{"compound": "Ni2AuSn", "space_group": "Cmcm", "system": "(001) in-plane biaxial strain of -2.4%", "method": "PET-MAD-S 1.6 (machine-learned potential)", "E_strain [meV per atom]": 12.55, "direction-averaged in-plane stress σ_ip (positive for tension) [GPa]": -6.204}
{"compound": "ordered TaSi0.5Ge0.5", "space_group": "Pmmm", "method": "GGA-PBE", "atomic volume [Å^3/atom]": 16}
{"compound": "Ca2SrTi3O9", "space_group": "Amm2", "method": "PBEsol+U", "theoretical direct gap E_g,dir [eV]": 2.656}
{"compound": "TiWCoAl5", "space_group": "P4/mmm", "method": "GGA-PBE", "remark": "without LO-TO splitting", "highest Γ-point phonon frequency [cm⁻¹]": 375}
{"compound": "MgCo2SnO6", "space_group": "Amm2", "method": "PBE+U", "formation energy from the elements [eV/atom]": -1.7}
{"compound": "Cs2WI6", "space_group": "Fm-3m", "method": "r²SCAN", "Poisson's ratio (Voigt–Reuss–Hill average)": 0.280, "isotropic aggregate V_P [km/s]": 1.894, "shear sound speed (polycrystalline) [km/s]": 1.046, "Debye temperature from elastic constants [K]": 99.24}
{"compound": "CrN", "space_group": "I4/mmm", "system": "under +1.5% shear between [110] and [001]", "method": "GGA-PBEsol", "theoretical electronic band gap [eV]": 0.0}
{"compound": "CoNiSi4", "space_group": "R-3m", "system": "(11-20) in-plane biaxial strain of -2.4%", "method": "PET-OMAD-S (machine-learned potential)", "E_strain [meV per atom]": 15.20, "direction-averaged in-plane stress σ_ip (positive for tension) [GPa]": -8.146}
{"compound": "CsN2", "space_group": "I4/mmm", "method": "PET-OMAD-S (machine-learned potential)", "remark": "without LO-TO splitting", "highest Γ-point phonon frequency [cm⁻¹]": 1927}
{"compound": "PtSn4", "space_group": "Ccce", "system": "+3% [001] uniaxial strain, lateral dimensions fixed", "method": "r²SCAN", "near-Fermi-level density of states (DOS, window half-width ≈ 0.2 eV) [states/eV per atom]": 0.282}
{"compound": "HfWB", "space_group": "P3m1", "system": "lattice fixed to that of HfWC", "method": "GGA-PBEsol", "Debye temperature from elastic constants [K]": 287.3}
{"compound": "Na2GeS3", "space_group": "Cmc2_1", "method": "PBE0@PBE", "theoretical direct gap E_g,dir [eV]": 4.332}
{"compound": "TiHf2NbC4", "space_group": "C2/m", "method": "GGA-PBE", "theoretical electronic band gap [eV]": 0.0}
{"compound": "WSn2", "space_group": "P6_222", "method": "PET-MAD-S 1.6 (machine-learned potential)", "atomic volume [Å^3/atom]": 19}
{"compound": "B1 YTe", "observed": "volume = 28.30 Å³/atom (diffraction)", "method": "PET-MAD-S 1.6 (machine-learned potential)", "atomic volume [Å^3/atom]": 29}
{"compound": "AsTe", "space_group": "Fm-3m", "method": "GGA-PBEsol", "atomic volume [Å^3/atom]": 25}
{"compound": "TiMoS2Se2", "space_group": "P3m1", "method": "optB88-vdW", "remark": "doubtful", "near-Fermi-level density of states (DOS, window half-width ≈ 0.2 eV) [states/eV per atom]": 0.198}
{"compound": "Li2AgSn", "space_group": "Fm-3m", "method": "GGA-PBE", "formation energy from the elements [eV/atom]": -0.3}
{"compound": "MoSSe", "space_group": "P-6m2", "system": "pressurized to 1 GPa", "method": "GFN1-xTB (tight binding)", "remark": "doubtful: it relaxed to a cell whose proportions differ from the given one's by over 8%", "atomic volume [Å^3/atom]": 19}
{"compound": "antifluorite Na2Te", "system": "+2.4% uniaxial deformation along [111]", "observed": "unstrained Na2Te (Fm-3m): volume = 32.60 Å³/atom (diffraction)", "method": "MACE-MPA-0+D3(BJ) (machine-learned potential)", "atomic volume [Å^3/atom]": 31}
{"compound": "TaSbO5", "space_group": "Amm2", "method": "LDA", "theoretical electronic band gap [eV]": 1.2}
{"compound": "VSeTe", "system": "sheet, -1% biaxial strain in its plane", "method": "AM05", "vacuum work function [eV]": 5.1}
{"compound": "Cu2Al5", "space_group": "P6_3/mmc", "method": "SevenNet-l3i5 (machine-learned potential)", "formation energy from the elements [eV/atom]": -0.1}
{"compound": "NaAg3Li4S4", "space_group": "P-43m", "method": "GGA-PBEsol", "theoretical electronic band gap [eV]": 1.0}
{"compound": "HfCd2", "space_group": "P6_3/mmc", "system": "(0001) in-plane biaxial strain of -1%", "method": "GGA-PBE", "theoretical electronic band gap [eV]": 0.0}
{"compound": "CoPdSi2", "space_group": "P21", "method": "GGA-PBE", "shortest Co–neighbor distance in the first coordination shell [Å]": 2.364, "longest Co–X distance (X = first-shell neighbor) [Å]": 2.903}
{"compound": "ordered Hf0.5Zr0.5C", "space_group": "R-3m", "method": "GGA-PBEsol", "a-axis length [Å]": 3.280, "unit cell dimension c [Å]": 16.07, "crystal density [g cm⁻³]": 9.776, "avg. NN distance r_NN [Å]": 2.313, "shortest Hf–neighbor distance in the first coordination shell [Å]": 2.308, "longest Hf–X distance (X = first-shell neighbor) [Å]": 2.308}
{"compound": "PbBr2", "space_group": "Cmce", "method": "r2SCAN+rVV10", "shortest Br–neighbor distance in the first coordination shell [Å]": 3.038, "longest Br–X distance (X = first-shell neighbor) [Å]": 3.047}
{"compound": "ZrTaC2", "space_group": "R-3m", "system": "+1.2% uniaxial deformation along [0001]", "method": "PET-OMat-S (machine-learned potential)", "E_strain [meV per atom]": 2.203, "longitudinal stress in uniaxial tension (+) or compression (−) [GPa]": 4.819}
{"compound": "TaTi2C2Si", "space_group": "P3m1", "method": "GGA-PBEsol", "atomic volume [Å^3/atom]": 12}
{"compound": "CsCl-type LiAu", "space_group": "Pm-3m", "method": "r²SCAN", "remark": "without LO-TO splitting", "highest Γ-point phonon frequency [cm⁻¹]": 330}
{"compound": "B2 W0.5Mo0.5", "system": "optimized from the CsCl prototype", "method": "revPBE", "formation energy from the elements [eV/atom]": 0.0}